AgMg2InS4 (Cm) by r2SCAN shifted to the HSE06 gap => refractive index at 589 nm for light polarized along b 2.28, n (λ = 589 nm, E nearly ⊥ bc) 2.36, index of refraction at 589 nm for light polarized 4° from the c-axis 2.42
BaBiO(BO₃) (Pnma) by r2SCAN shifted to the HSE06 gap => index of refraction for a-polarized light (589 nm) 1.96, refractive index at 589 nm for light polarized along b 2.06, index of refraction along c at a wavelength of 589 nm 1.95
Pb₂VF₈ (C2/m) by r2SCAN+U shifted to the HSE06 gap => refractive index at 589 nm for light polarized along b 1.69, index of refraction at 589 nm for light polarized 53° from the c-axis 1.71, refractive index at 589 nm in a direction 33° from the a axis 1.77
HgSbI (C2/m) by r2SCAN+rVV10 shifted to the HSE06 gap => index of refraction for a-polarized light (589 nm) 3.04, refractive index at 589 nm for light polarized along b 3.77, index of refraction at 589 nm for light polarized perpendicular to the ab-plane 4.10
Cu₂InAlS₄ (I4̄2m) by r2SCAN shifted to the HSE06 gap => n⊥c (λ = 589 nm) 2.65, index of refraction along c at a wavelength of 589 nm 2.83
dicalcium uranate (P2₁/c) by r2SCAN shifted to the HSE06 gap+SOC => refractive index at 589 nm in a direction 9° from the a axis 1.91, refractive index at 589 nm for light polarized along b 2.00, refractive index at 589 nm for light polarized nearly perpendicular to the ab plane 2.01
In₂USnO₈ (Cmmm) by r2SCAN shifted to the HSE06 gap => index of refraction for a-polarized light (589 nm) 2.12, refractive index at 589 nm for light polarized along b 2.00, index of refraction along c at a wavelength of 589 nm 2.18
BaLa₂F₈ (C2/m) by r2SCAN shifted to the HSE06 gap => refractive index at 589 nm for light polarized along b 1.55, index of refraction at 589 nm for light polarized 17° from the c-axis 1.56, refractive index at 589 nm in a direction 31° from the a axis 1.57
Cs2TlMn2Cl7 (I4/mmm) by r2SCAN+U+rVV10 shifted to the HSE06 gap => n⊥c (λ = 589 nm) 1.84, index of refraction along c at a wavelength of 589 nm 1.83
CsNaZn3O4 (Cm) by r2SCAN shifted to the HSE06 gap => refractive index at 589 nm in a direction 56° from the a axis 1.92, index of refraction at 589 nm for light polarized 13° from the c-axis 1.96, refractive index at 589 nm for light polarized along b 1.97
CuFeAlO₄ (C222₁) by r2SCAN+U shifted to the HSE06 gap => index of refraction for a-polarized light (589 nm) 2.17, refractive index at 589 nm for light polarized along b 1.99, index of refraction along c at a wavelength of 589 nm 2.10
NaBaBS3 (C2/m) by r2SCAN shifted to the HSE06 gap => index of refraction at 589 nm for light polarized 33° from the c-axis 1.97, refractive index at 589 nm for light polarized along b 2.24, refractive index at 589 nm in a direction 20° from the a axis 2.24
Sr₃PdAs₂ (Pnma) by r2SCAN+rVV10 shifted to the HSE06 gap => index of refraction for a-polarized light (589 nm) 3.54, refractive index at 589 nm for light polarized along b 3.48, index of refraction along c at a wavelength of 589 nm 3.77
RbRuS₂ (C2/c) by r2SCAN+rVV10 shifted to the HSE06 gap => n (λ = 589 nm, E nearly ⊥ bc) 2.09, refractive index at 589 nm for light polarized along b 2.36, index of refraction at 589 nm for light polarized 9° from the c-axis 3.43
monoclinic silver sulfocyanide by r2SCAN shifted to the HSE06 gap => index of refraction at 589 nm for light polarized 32° from the c-axis 1.95, refractive index at 589 nm for light polarized along b 2.26, refractive index at 589 nm in a direction 37° from the a axis 2.42
Ga₂TeS₂ (I4₁md) by r2SCAN+rVV10 shifted to the HSE06 gap => n⊥c (λ = 589 nm) 2.65, index of refraction along c at a wavelength of 589 nm 2.67
nickel(II) niobate (P1) by r2SCAN+U shifted to the HSE06 gap => index of refraction at 589 nm for light polarized 24° from the c-axis 2.20, refractive index at 589 nm in a direction 55° from the b axis 2.47, refractive index at 589 nm in a direction 51° from the a axis 2.52
Cs₅AgPoO₂ (P4/mmm) by r2SCAN shifted to the HSE06 gap+SOC => n⊥c (λ = 589 nm) 2.08, index of refraction along c at a wavelength of 589 nm 2.22
MgSbF₅ (P2₁/c) by r2SCAN shifted to the HSE06 gap => index of refraction at 589 nm for light polarized perpendicular to the ab-plane 1.59, refractive index at 589 nm for light polarized along b 1.62, index of refraction for a-polarized light (589 nm) 1.63
CaPaNb₂O₈ (I4̄) by r2SCAN shifted to the HSE06 gap => n⊥c (λ = 589 nm) 2.40, index of refraction along c at a wavelength of 589 nm 2.28
Cd4SeS3 (Pmn21) by r2SCAN+rVV10 shifted to the HSE06 gap => index of refraction for a-polarized light (589 nm) 2.62, refractive index at 589 nm for light polarized along b 2.62, index of refraction along c at a wavelength of 589 nm 2.64 [experiment: CdSe0.25S0.75 (alloy, P63mc): refractive index 2.32 (film, transmission)]
C₁₃H₁₅ClO (P1̄) by r2SCAN+rVV10 shifted to the HSE06 gap => refractive index at 589 nm in a direction 23° from the b axis 1.56, refractive index at 589 nm in a direction 33° from the a axis 1.79, index of refraction at 589 nm for light polarized 59° from the c-axis 2.20
BaSm₂PtO₅ (P4/mbm) by r2SCAN shifted to the HSE06 gap => n⊥c (λ = 589 nm) 2.26, index of refraction along c at a wavelength of 589 nm 2.31
Rb₂ZnGe (Cmcm) by r2SCAN shifted to the HSE06 gap => index of refraction for a-polarized light (589 nm) 3.58, refractive index at 589 nm for light polarized along b 5.29, index of refraction along c at a wavelength of 589 nm 4.64